| Crystal | Symmetry | Case | Functional | Remark | Result | expt. |
|---|---|---|---|---|---|---|
| kotulskite (PdTe) | P63/mmc | - | DFT-PBEsol | - | phonon contribution to the basal-plane electrical resistivity at 300 K 25.24 μΩ cm; phonon contribution to the c-axis resistivity at 300 K 16.85 μΩ cm; total EPC strength λ 0.641; 300 K electron mean free path 5.593 nm | resistivity 61.7 μΩ cm (NiAs-type hexagonal, single crystal, 300 K, four-probe resistivity), electron–phonon coupling constant 0.7 (polycrystal, by McMillan's formula, McMillan formula from Tc and a Debye temperature of 200 K) |
| AgCuRhRu | F-43m | - | MACE-MPA-0 (machine-learned potential) | - | E_form 0.56 eV/atom | - |
| AgBr2Cu | P4/mmm | - | PET-OMAD-S (machine-learned potential) | - | average volume per atom 20.9 Å^3/atom | - |
| AlScIn2N4 | I-4m2 | - | TPSS | - | electron effective mass m* 0.15 m_e | - |
| CuRhTa2 | I4/mmm | - | DFT-PBEsol | - | bulk modulus B_0 227 GPa | - |
| Ag2CuIn | I-4m2 | - | DFT-PBEsol | - | lowest zone-centre optic mode frequency (negative when imaginary) 97.76 cm-1; phonon contribution to the basal-plane electrical resistivity at 300 K 5.202 μΩ cm; phonon contribution to the c-axis resistivity at 300 K 5.970 μΩ cm; total EPC strength λ 0.336; 300 K electron mean free path 16.11 nm | - |
| calcium cyanamide | R-3m | - | PET-MAD-S 1.6 (machine-learned potential) | - | average volume per atom 14.7 Å^3/atom | volume 14.54 Å³/atom (diffraction) |
| CMoN2Nb2 | P-6m2 | - | DFT-PBE | - | E_form -0.69 eV/atom | - |
| NbCo2Al | P4/mmm | on the lattice of NbRu2Al | DFT-PBEsol | without LO-TO splitting | maximum zone-center phonon frequency (no LO-TO splitting) 295 cm-1 | - |
| Au | Fm-3m | - | DFT-PBEsol | - | average volume per atom 17.0 Å^3/atom | volume 16.96 Å³/atom (diffraction) |
| body-centered cubic sodium | - | - | DFT-PBE | - | density of states within about 0.2 eV of the Fermi energy 0.457 states/eV per atom; mean Fermi speed 10.74 10⁵ m/s; Drude plasma energy ħω_p averaged over directions 6.045 eV; bulk resistivity × MFP, directional mean 13.95 10⁻¹⁶ Ω m² | plasma energy 5.91 eV (from optical plasma edge, core polarisation neglected) |
| CSiTaW | P3m1 | - | WC | - | average volume per atom 13.1 Å^3/atom | - |
| Ruddlesden-Popper barium orthostannate | I4/mmm | at a pressure of 1.5 GPa | PBE0@PBE | - | calculated VBM–CBM gap 5.23 eV | - |
| Au2S | Pn-3m | -1% biaxial strain in the (001) plane | DFT-r2SCAN | - | ρ 9.651 g/cm3; average nearest-neighbor distance 2.284 Å; shortest center-to-vertex distance in the Au coordination polyhedron 2.284 Å; longest Au–X distance (X = first-shell neighbor) 2.284 Å; out-of-plane strain ε_⊥ for the (001) orientation 1.847 % | unstrained Au2S (cubic, Pn-3m): density 11 g/cm³ (298 K) |
| ZrTaC2 | P4/mmm | 1 + 1 superlattice | DFT-r2SCAN | - | average volume per atom 12.0 Å^3/atom | - |
| dolomite C2CaMgO6 | - | - | SCAN | - | calculated minimum direct energy gap 6.128 eV | - |